crystal; space group; case; lab value; functional; result
zabuyelite (lithium carbonate); #15; -; volume = 9.73 Å³/atom (diffraction); DFT (PBE); V/N 10.1 Å³/atom
InSb2Se4Br; #12; structure from r2SCAN with the rVV10 vdW correction; band gap = 1.35 eV (UV-vis diffuse reflectance); HSE06 with spin-orbit coupling; calculated smallest direct band-gap energy Eg,dir 1.60 eV